First-principles data

PBE0@PBE gives a 2D sheet of bismuth indium selenide (BiInSe3) (space group R3m, rhombohedral) (1-layer) (remark: doubtful) an IP of 6.52 eV.
HSE06@PBE gives the (010) face of CaF2 (calcium fluoride) (space group Pmc21, orthorhombic) (d_slab = 4.2 Å) an IP of 10.36 eV. Experiment gives CaF2 (Fm-3m) an ionisation energy of 11.96 eV (printed as work function, counted from valence band top).
DFT (PBE) gives the (010) surface of NaBiS2 (space group Fdd2) (11.6 Å film) an IP of 4.85 eV.
DFT (PBE) gives S incorporated on the Te sublattice (S_Te) (next to 2 Hf and 1 Te) in a sheet of HfTe5 (hafnium pentatelluride) (5% S substitution) (remark: doubtful: the k-points may have missed a band edge, or a crossing of bands) an IP of 4.41 eV.
DFT-LDA predicts that the (100) face of magnesium cadmium oxide (Mg5CdO6) (space group C2/m, monoclinic) (d_slab = 9.2 Å) has an IP of 4.79 eV.
HSEsol predicts that the NiAs-type magnesium telluride (10-10) surface (d_slab = 7.3 Å) has an IP of 6.17 eV.
DFT (PBEsol) gives the (11-20) surface of CaAl2Si2 (space group P-3m1) (8.3 Å film) an IP of 3.91 eV.
DFT-LDA gives a 2D sheet of MoSSe (space group Cm, monoclinic) (1-layer) an IP of 5.71 eV.
hybrid DFT (HSE06) gives the rutile tin dioxide (100) surface (space group P42/mnm, tetragonal) (d_slab = 9.5 Å) an IP of 9.20 eV. When SnO2 (rutile, P42/mnm) is measured, the ionisation energy is 8.5 eV.
SCAN gives the ordered Sc0.75Al0.25N (010) surface (space group P21/m, monoclinic) (d_slab = 7.7 Å) an IP of 3.52 eV.
r2SCAN+D3(BJ) predicts that a sheet of WMoS2Se2 (space group Cm) (1 layer) has an IP of 5.67 eV.
DFT-LDA gives the Ti2N2O (010) surface (space group Cmc21, orthorhombic) (d_slab = 12.0 Å) an IP of 4.84 eV.
WC predicts that a (11-20)-oriented film of Ga2NAs (approximately 7 Å thick, indexed in the ordered unit cell, with P on the outermost As sites) has an IP of 5.09 eV.
DFT (PBE) predicts that the (100) face of BaSeO4 (barium selenate) (space group Pnma, orthorhombic) (d_slab = 4.6 Å) has an IP of 6.97 eV.
DFT (r2SCAN) predicts that the (11-20) surface of Ga2AlAsSb2 (space group P3m1) (6.4 Å film) has an IP of 5.09 eV.
HSEsol gives the B1 lead sulfide (110) surface (d_slab = 12.5 Å) an IP of 4.95 eV. As measured, PbS (Fm-3m) has an ionisation energy of 5 eV (photoemission threshold).
DFT (PBE) predicts that a 2D sheet of PbSO3 (lead sulfite) has an IP of 5.73 eV.
HSE06@PBE predicts that the (110) surface of vacancy-ordered double perovskite Cs2SnCl6 (space group Fm-3m) (3.7 Å film) has an IP of 7.99 eV.
HSE03 gives the (110) surface of MgO (space group Fm-3m) (16.5 Å film) an IP of 5.60 eV. When MgO (Fm-3m) is measured, the ionisation energy is 6.7 eV (MIES).
DFT (PBEsol) gives the beta-silicon nitride (0001) surface (d_slab = 4.4 Å) an IP of 5.84 eV.
DFT (PBEsol) predicts that the ordered Mg0.5Zn0.5O (11-20) surface (space group P3m1, trigonal) (d_slab = 4.9 Å) has an IP of 5.74 eV.
hybrid DFT (HSE06) gives a 2D sheet of SnPb3S2Se2 (remark: doubtful) an IP of 4.57 eV.
DFT-LDA predicts that the (100) surface of Li2AgAlN2 (space group Pmn21) (6.4 Å film) (remark: doubtful: the cells may differ in a second way, such as a distortion that only some of them made, so their differences needn't come from the stated change) has an IP of 3.17 eV.
DFT (PBE) gives a 2D sheet of W2MoTe3Se3 (remark: doubtful) an IP of 5.03 eV.